DFT results

Within HISS, γ'-MoC (P63/mmc) is found to have a lowest ω_opt(Γ) (< 0 if imaginary) of 161.1 cm^-1. Within PBEsol, strontium lutetium oxide (#63) is found to have a cell volume per atom of 14 Å³ per atom. Mg2CuInS4 (#121) was studied in PET-MAD-S 1.6 (machine-learned potential), where its cell volume per atom equals 22 Å³ per atom. Mg2PN3 (Cmc21) (+1% uniaxial strain along [001], other dimensions held) was studied in SOGGA11-X, where its calculated energy gap equals 7.2 eV. Measurements on unstrained Mg2PN3 (Cmc21) find a band gap of 5.0 eV (powder, diffuse reflectance). Within PBEsol, MnCo (#123) is found to have a D(E) averaged from about 0.4 eV below to about 0.4 eV above EF of 1.349 states/eV per atom, an electron spin polarization in an energy window around EF of 20.48 %, a maximum zone-centre phonon frequency ω_max of the modelled cell of 302.1 cm^-1 and a highest spin magnetic moment among all atomic sites of 0.836 Bohr magnetons. Within vdW-DF-cx, delafossite ScCuO2 (#166) is found to have a cell volume per atom of 13 Å³ per atom. Measurements on it find a volume of 12.75 Å³/atom (diffraction). alpha-NaFeO2-type SrHfN2 was studied in PET-MAD-S 1.6 (machine-learned potential), where its cell volume per atom equals 14 Å³ per atom. ordered BaZnSi0.5Ge0.5 (#187) was studied in LDA, where its calculated energy gap equals 0.0 eV. Sc2ZrNbGe2 (#115) was studied in HSE06, where its lowest ω_opt(Γ) (< 0 if imaginary) equals 125.8 cm^-1. rock-salt TiN (Fm-3m) (-2.4% biaxial strain in the (111) plane) was studied in r2SCAN, where its ab-plane electron-phonon resistivity at 300 K equals 13.68 μΩ cm, its c-axis electron-phonon resistivity at 300 K equals 14.91 μΩ cm, its electron-phonon coupling strength λ equals 0.694 and its electron mean free path at 300 K equals 4.375 nm. When unstrained TiN (face-centred cubic, Fm-3m) is measured, the resistivity is 25 μΩ cm (298 K). When unstrained TiN (fcc, Fm-3m) is measured, the resistivity is 21.7 μΩ cm (293 K). Within r2SCAN, ordered Ge0.375Si0.625 (#160) is found to have a calculated Eg^dir of 1.323 eV. Within HSE06+BSE, calcium fluoroberyllate (#88) is found to have a binding energy Eb of the lowest-energy direct exciton of 1.372 eV, an energy of the first bright exciton of 9.118 eV and a RI at 589 nm (incl. excitons) of 1.478. Experiment gives CaBeF4 (I41/amd) a refractive index of 1.393 (at 589 nm, greatest principal value). Within mTASK, AgHg2GaS4 (I-42m) is found to have a directionally averaged hole effective mass (harmonic mean) of 0.502 m0. MgZn4 (I4/m) was studied in HSE06, where its calculated energy gap equals 0.0 eV. Within PBEsol, Cd3SnSe4 (#121) is found to have a lowest ω_opt(Γ) (< 0 if imaginary) of 31.99 cm^-1, an orientationally averaged electronic relative permittivity εr,∞ of 8.407 and an isotropically averaged refractive index n(λ → ∞) of 2.900. AlB4N3P2 (#160) was studied in r2SCAN, where its directionally averaged hole effective mass (harmonic mean) equals 0.376 m0. Ru2CoAl3 (#164) was studied in LDA, where its cell volume per atom equals 12 Å³ per atom. ordered Sn0.5Ge0.25Si0.25 (#5) (-1.2% uniaxial deformation along [100]) was studied in HSEsol, where its calculated energy gap equals 0.4 eV. Within PET-OMat-S (machine-learned potential), Ca2RhPt3 (#166) ([1-100], [0001] shear strain component = +6.75%) is found to have a lowest ω_opt(Γ) (< 0 if imaginary) of 72.48 cm^-1. AlB2-type magnesium diboride (#191) ([1-100], [11-20] shear strain component = +1.5%) was studied in PBEsol, where its lowest ω_opt(Γ) (< 0 if imaginary) equals 334.9 cm^-1. MnGa (P213) (on the lattice of MnSi) was studied in r2SCAN, where its ⟨dNN⟩ equals 2.414 Å and its average distance from the Ga site to its 13 nearest neighbors equals 2.614 Å. Within LDA, MgSc3O (#221) ([110], [001] shear strain component = +4.5%) is found to have a D(E) averaged from about 0.2 eV below to about 0.2 eV above EF of 0.621 states/eV per atom, an E(ε) − E(0) of 8.444 meV atom⁻¹ and a τ_shear of 3.486 GPa. Within PET-OMat-S (machine-learned potential), gallium antimonide is found to have a cell volume per atom of 30 Å³ per atom. Within r2SCAN, SnGe4C (#119) ((001) in-plane biaxial strain of +1.5%, no out-of-plane cell relaxation) is found to have an E(ε) − E(0) of 4.761 meV atom⁻¹ and an average in-plane normal stress (+ tensile, − compressive) of 2.535 GPa. Ti2InP (#194) was studied in HSE06, where its calculated energy gap equals 0.0 eV. aluminum antimonide ((110) biaxial strain, ε = +2.4%) was studied in PBEsol, where its E(ε) − E(0) equals 11.07 meV atom⁻¹ and its average in-plane normal stress (+ tensile, − compressive) equals 2.495 GPa. WZrGe2 (#187) was studied in r2SCAN, where its cell volume per atom equals 17 Å³ per atom. Within HSE06, YNb2B6 (#191) is found to have a D(E) averaged from about 0.2 eV below to about 0.2 eV above EF of 0.204 states/eV per atom. Within r2SCAN, ordered Ba0.5Ca0.5MoO4 (#82) is found to have a density ρ of 4.622 g/cm3, a ⟨dNN⟩ of 1.913 Å, a unit-cell edge length a of 5.443 Å, a lattice parameter c of 12.06 Å, an avg. distance from Ba to its 8 NNs of 2.690 Å and an avg. distance from Ca to its 8 NNs of 2.553 Å. Ge3S2Se3Te (P3m1) (on the lattice of Hf3S2Se3Te) was studied in PBEsol, where its D(E) averaged from about 0.2 eV below to about 0.2 eV above EF equals 0.440 states/eV per atom. SrCa4Bi2O2 (#25) was studied in mBEEF, where its formation energy equals -1.9 eV/atom. CuIn2AsTe2 (I-4m2) was studied in PET-OMAD-S (machine-learned potential) (remark: without LO-TO splitting), where its top zone-centre optical mode equals 206 cm^-1.